Computed values

| Compound | Symmetry | measured | Functional | Remark | Result |
|---|---|---|---|---|---|
| orthorhombic Ca2Cu3O5 | Cmmm | - | r²SCAN+rVV10 | - | largest local moment 0.51 μ_B; saturation magnetic polarisation Js 0.00 T |
| Ba3OsN3 | P63/m | - | r²SCAN | - | largest local moment 0.50 μ_B; saturation magnetic polarisation Js 0.00 T; magnetic energy difference ΔE = E_other − EFM (lowest-energy other order) -52 meV per magnetic atom |
| tetragonal CrSnAsO6 | P42nm | - | r²SCAN+U | - | largest local moment 2.43 μ_B; saturation magnetic polarisation Js 0.00 T; magnetic energy difference ΔE = E_other − EFM (lowest-energy other order) -1 meV per magnetic atom |
| triclinic Pb7Ni8SiI8O48 | P1 | - | HSE06 | the magnetic order is undecided | largest local moment 1.71 μ_B; saturation magnetic polarisation Js 0.02 T; magnetic energy difference ΔE = E_other − EFM (lowest-energy other order) -1 meV per magnetic atom |
| monoclinic Ca4Zr3IrV8O32 | C2 | - | r²SCAN | the magnetic order is undecided | largest local moment 0.48 μ_B; saturation magnetic polarisation Js 0.02 T; magnetic energy difference ΔE = E_other − EFM (lowest-energy other order) 0.0 meV per magnetic atom |
| cubic UNi4Zn | F-43m | - | r²SCAN+rVV10 | - | largest local moment 1.44 μ_B; saturation magnetic polarisation Js 0.00 T; magnitude of the spin polarization at the Fermi level 0.00 %; magnetic energy difference ΔE = E_other − EFM (lowest-energy other order) -19 meV per magnetic atom |
| Fe2Co5Ga | Pbam | - | r²SCAN | - | largest local moment 2.99 μ_B; saturation magnetic polarisation Js 1.80 T; magnitude of the spin polarization at the Fermi level 51 %; magnetic energy difference ΔE = E_other − EFM (lowest-energy other order) 156 meV per magnetic atom |
| YFeGa | Imma | - | r²SCAN | the magnetic order is undecided | largest local moment 2.76 μ_B; saturation magnetic polarisation Js 0.00 T; magnitude of the spin polarization at the Fermi level 0.00 %; magnetic energy difference ΔE = E_other − EFM (lowest-energy other order) -3 meV per magnetic atom |
| triclinic Sr7Cu8CoO16 | P1 | - | r²SCAN+U | - | largest local moment 2.59 μ_B; saturation magnetic polarisation Js 0.00 T; magnetic energy difference ΔE = E_other − EFM (lowest-energy other order) -47 meV per magnetic atom |
| Fe6AlSi | P4/mmm | Fe3Al0.5Si0.5 (alloy, Fm-3m): saturation moment per atom = 1.18 μB (spontaneous magnetisation at 300 K, vibrating sample magnetometer) | r²SCAN | - | largest local moment 2.71 μ_B; saturation magnetic polarisation Js 1.79 T; magnitude of the spin polarization at the Fermi level 41 %; magnetic energy difference ΔE = E_other − EFM (lowest-energy other order) 113 meV per magnetic atom |
| orthorhombic lanthanum copper oxide | - | ordered moment = 0.5 μB (for Cu, approximate) | r²SCAN+rVV10 | - | largest local moment 0.50 μ_B; saturation magnetic polarisation Js 0.00 T; magnetic energy difference ΔE = E_other − EFM (lowest-energy other order) -98 meV per magnetic atom |
| Sc3Fe7B2 | R-3m | - | r²SCAN | - | largest local moment 2.62 μ_B; saturation magnetic polarisation Js 0.97 T; magnitude of the spin polarization at the Fermi level 4 %; magnetic energy difference ΔE = E_other − EFM (lowest-energy other order) 20 meV per magnetic atom |
| Zr4Fe4Si7 | I4/mmm | - | r²SCAN | - | largest local moment 1.73 μ_B; saturation magnetic polarisation Js 0.00 T; magnitude of the spin polarization at the Fermi level 0.00 %; magnetic energy difference ΔE = E_other − EFM (lowest-energy other order) -44 meV per magnetic atom |
| orthorhombic Hf4CoN2 | Cmcm | - | r²SCAN | the magnetic order is undecided | largest local moment 0.78 μ_B; saturation magnetic polarisation Js 0.00 T; magnitude of the spin polarization at the Fermi level 0.00 %; magnetic energy difference ΔE = E_other − EFM (lowest-energy other order) -1 meV per magnetic atom |
| spinel magnesium ferrite | - | ordered moment = 3.89 μB (spinel, for Fe, Fe3+ on tetrahedral A site, 14 mol% Mg on A sites, neutron diffraction), saturation magnetisation = 0.138 T (magnesioferrite) | r²SCAN+U | - | largest local moment 4.03 μ_B; saturation magnetic polarisation Js 0.00 T; magnetic energy difference ΔE = E_other − EFM (lowest-energy other order) -2 meV per magnetic atom |
| orthorhombic FeIrO4 | Cmmm | - | r²SCANh | - | largest local moment 3.93 μ_B; saturation magnetic polarisation Js 0.00 T; magnetic energy difference ΔE = E_other − EFM (lowest-energy other order) -7 meV per magnetic atom |
| monoclinic Sr2EuSbO6 | P21/c | - | r²SCAN | - | largest local moment 5.91 μ_B; saturation magnetic polarisation Js 0.48 T; magnetic energy difference ΔE = E_other − EFM (lowest-energy other order) 2 meV per magnetic atom |
| tetragonal NiAs2O4 | P42/mbc | - | r²SCAN+U | - | largest local moment 1.70 μ_B; saturation magnetic polarisation Js 0.00 T; magnetic energy difference ΔE = E_other − EFM (lowest-energy other order) -7 meV per magnetic atom |
| brownmillerite-type Ca2MnFeO5 | - | - | r²SCAN+U | - | largest local moment 3.67 μ_B; saturation magnetic polarisation Js 0.00 T; magnetic energy difference ΔE = E_other − EFM (lowest-energy other order) -115 meV per magnetic atom |
| monoclinic Mn7Si3O14 | P21 | - | r²SCAN | - | largest local moment 4.21 μ_B; saturation magnetic polarisation Js 0.00 T; magnetic energy difference ΔE = E_other − EFM (lowest-energy other order) -19 meV per magnetic atom |
| tetragonal ThFe4Al8 | I4/mmm | ordered moment = 1 μB (powder, for Fe, 1.5 K, neutron diffraction) | r²SCAN | - | largest local moment 2.13 μ_B; saturation magnetic polarisation Js 0.00 T; magnitude of the spin polarization at the Fermi level 0.00 %; magnetic energy difference ΔE = E_other − EFM (lowest-energy other order) -20 meV per magnetic atom |
| florenskyite (TiFeP) | - | - | r²SCAN | - | largest local moment 2.06 μ_B; saturation magnetic polarisation Js 0.00 T; magnitude of the spin polarization at the Fermi level 0.00 %; magnetic energy difference ΔE = E_other − EFM (lowest-energy other order) -53 meV per magnetic atom |
| orthorhombic BaCuO2 (barium cuprate) | Cmcm | - | r²SCAN | - | largest local moment 0.57 μ_B; saturation magnetic polarisation Js 0.00 T; magnetic energy difference ΔE = E_other − EFM (lowest-energy other order) -6 meV per magnetic atom |
| monoclinic GdCuS2 | P21/c | - | r²SCAN+rVV10 | the magnetic order is undecided | largest local moment 6.97 μ_B; saturation magnetic polarisation Js 0.00 T; magnetic energy difference ΔE = E_other − EFM (lowest-energy other order) -1 meV per magnetic atom |